Simulation summary

Compound & Symmetry & Case & Functional & Calculated electronic band gap [eV] & experiment \\
\hline
TaMn4Al3 & P4/mmm & - & HSE & 0.00 & - \\
CoCu2Al3 & P3m1 & (11-20) surface, 8.2 Å film & r²SCAN & 0.00 & - \\
Ti2Ni3Si4 & P-3m1 & - & HSE & 0.00 & - \\
Y$_{2}$ScTi$_{3}$Pt$_{3}$ & Amm2 & - & mBEEF & 0.00 & - \\
MgZn$_{2}$F$_{6}$ & P$\bar{3}$1m & (10$\bar{1}$0) face, slab thickness = 13.3 Å & HSE & 6.71 & - \\
Y2Nb2C3 & C2/m & (110) surface, 9.7 Å film & r2SCAN+D3(BJ) & 0.00 & - \\
HfVS2Se2 & C2/m & sheet, 1 layer & r2SCAN+SOC & 0.00 & - \\
Ca2AgCu2 & C2/c & (010) surface, 5.6 Å film & r²SCAN & 0.00 & - \\
V$_{4}$Pd & Fmmm & (100) face, slab thickness = 7.7 Å & HSE & 0.00 & - \\
PdAu$_{2}$Sn$_{4}$ & C2/m & (010) face, slab thickness = 6.3 Å & HSE & 0.00 & - \\
ScUCo$_{3}$Ge & P6$_{3}$mc & - & WC & 0.00 & - \\
Bi$_{3}$AsSe$_{3}$ & P2$_{1}$/m & (010) face, slab thickness = 10.5 Å & GGA-PBEsol & 0.18 & - \\
Mg8Pt2Bi3 & Cmmm & (100) surface, 13.4 Å film & HSE & 0.00 & - \\
zinc molybdate & C2/c & - & MS0 & 2.72 & ZnMoO4 (wolframite, P2/c): band gap 3.22 eV \\
VSn2 & I4/mcm & (100) surface, 10.0 Å film & GGA-PBEsol & 0.00 & - \\
alpha-PbO2-type germanium dioxide & - & - & HISS & 5.64 & GeO2 (rutile, P42/mnm): band gap 4.68 eV (10 K, optical absorption) \\
PtNi$_{2}$Al$_{3}$ & P$\bar{3}$m1 & (10$\bar{1}$0) face, slab thickness = 3.6 Å & HSE & 0.00 & - \\
Ta$_{3}$W$_{5}$ & R32 & - & HSE & 0.00 & - \\
TaTcIrAl & F-43m & (110) surface, 6.5 Å film & HSE12s & 0.00 & - \\
Ga$_{5}$NP$_{3}$As & R3m & (11$\bar{2}$0) face, slab thickness = 7.5 Å & HISS & 2.30 & - \\
Y2PdGe & P21/m & (100) surface, 10.8 Å film & DFT-LDA & 0.00 & - \\
WSeTe & Pmmn & - & DFT-LDA & 0.73 & - \\
YMoN3 & P21/m & - & r2SCAN0 & 3.20 & - \\
CrNi$_{5}$ & P4/mmm & - & r2SCAN+rVV10 & 0.00 & - \\
Ti$_{2}$VGe$_{6}$ & C222 & (001) face, slab thickness = 13.4 Å & HSE & 0.00 & - \\
Li$_{2}$TiTeO$_{6}$ & R3 & - & LAK & 3.63 & Li2TiTeO6 (Pnn2): band gap 3.67 eV \\
BaOsF$_{6}$ & R$\bar{3}$ & (11$\bar{2}$0) face, slab thickness = 7.5 Å & HSE & 2.35 & - \\
W2Al & - & (11-20) film, about 13 Å thick ({110} on the underlying cubic axes), with Pt for the outermost Al & DFT-LDA & 0.00 & - \\
RbNa2NiO2 & I4/mmm & (100) surface, 9.3 Å film & HSE & 1.57 & - \\
Rb$_{2}$AgCoCl$_{6}$ & P$\bar{3}$m1 & (10$\bar{1}$0) face, slab thickness = 11.8 Å & N12-SX & 2.74 & - \\
trigonal Na$_{3}$InCl$_{6}$ & - & (0001) face, slab thickness = 12.4 Å & DFT-LDA & 3.69 & - \\
calcium oxide & P6$_{3}$/mmc & (10$\bar{1}$1) face, slab thickness = 8.3 Å & HSE & 3.50 & bulk CaO (Fm-3m): optical gap 6.9 eV (at an unstated temperature) \\